DFT results

1. Sb2Te3 [No. 166]: optB88-vdW mean atomic volume 34.4 Å^3/atom [observed: volume 31.24 Å³/atom (diffraction)]
2. Ge4Bi3SbSe10 [No. 6]: GGA-PBEsol mean atomic volume 26.5 Å^3/atom
3. SiCO4 [C2221]: r²SCAN mean atomic volume 10.1 Å^3/atom
4. InGa2AlP3As [No. 8]: SevenNet-l3i5 (machine-learned potential) mean atomic volume 22.7 Å^3/atom